Simulation summary

crystal & symmetry & system & experimental value & method & remark & volume [Å³ per atom] \\
\hline
Fe2LaSi2 & I4/mmm, tetragonal & - & - & LAK & - & 16.7 \\
V8TeSe3 & I4mm & - & - & HSE06+D3(BJ) & - & 14.9 \\
ordered Ag5Si0.5Ge0.5 & Imm2, orthorhombic & - & - & HSE06 & - & 17.4 \\
In2Mg & P-62m, hexagonal & - & - & r²SCAN & - & 24.4 \\
In6Te5S & Cm & - & - & r2SCAN+D3(BJ) & - & 34.6 \\
BeZn3Te4 & P-43m & - & - & PBEsol+D3(BJ) & - & 25.4 \\
ordered GaAs0.8Sb0.2 & I-4, tetragonal & - & - & LDA & - & 23.2 \\
NbTa10V & C2/m, monoclinic & - & - & HSE06 & - & 17.7 \\
Ga2AlAs3 & Pmm2 & - & - & PET-OMAD-S (machine-learned potential) & - & 22.8 \\
AsIrTe & P213, cubic & - & - & PET-OMat-S (machine-learned potential) & - & 20.3 \\
IrRu2W & P4/mmm, tetragonal & - & - & WC & - & 14.1 \\
wurtzite-derived N3PZn2 & - & - & - & PET-OMat-S (machine-learned potential) & - & 10.8 \\
CsRb2KH4 & P4/mmm & -4.5% biaxial strain in the (001) plane & - & PET-OMat-S (machine-learned potential) & - & 26.2 \\
PtS4Se4Sn3 & P3m1, trigonal & - & - & SCAN+rVV10 & doubtful: the cell isn't fully relaxed & 23.4 \\
HfTe & Pnma, orthorhombic & - & - & r²SCAN & - & 23.9 \\
HfNa2O6W & R-3, rhombohedral & - & - & r²SCAN & - & 12.0 \\
PdNi2Ge4 & R-3m & +1.5% biaxial strain in the (0001) plane & - & GAM & - & 16.3 \\
CoPt3 & C2/m, monoclinic & +2.4% biaxial strain in the (001) plane & unstrained CoPt3 (Pm-3m): volume 14.06 Å³/atom (diffraction) & PET-OMat-S (machine-learned potential) & - & 15.0 \\
Pd3Al & I4/mcm & - & - & HSE06 & - & 14.6 \\
AlB4Mg & P6/mmm, hexagonal & 1 + 1 superlattice & - & r2SCAN-L & - & 8.8 \\
ClCsHRb & R3m, rhombohedral & +0.8% biaxial strain in the (0001) plane & - & LDA & - & 31.4 \\
AgCuSeSiTe3Zn & P1, triclinic & - & - & r2SCAN+D4 & - & 26.4 \\
C2GaMo3 & P63/mmc, hexagonal & - & - & HSE06 & - & 12.2 \\
pyrite-type zinc disulfide & - & - & - & PET-OMat-S (machine-learned potential) & - & 18.0 \\
tantala & Cmmm, orthorhombic & +2% biaxial strain in the (001) plane & unstrained Ta2O5 (Pmmm): volume 12.73 Å³/atom (diffraction) & PBEsol & - & 14.3 \\
Li2MgThTe4 & P2/m & - & - & HSE06 & - & 28.4 \\
AlAs2Ga3Sb2 & Pmm2, orthorhombic & -0.8% biaxial strain in the (100) plane & - & PBEsol & - & 25.3 \\
MgCdTe2 & Pmn21 & - & - & BLYP & - & 37.3 \\
CdLi2S3SeSn & Cm, monoclinic & - & - & PBEsol+D3 & - & 22.4 \\
HSY & P-6m2, hexagonal & - & - & SCAN & - & 15.1 \\
Hg3MgS2Te2 & R3m, rhombohedral & +1% biaxial strain in the (0001) plane & - & r²SCAN & - & 30.5 \\
Mg2ZnCdTe4 & Pm & -2.4% biaxial strain in the (001) plane & - & PBEsol & - & 31.4 \\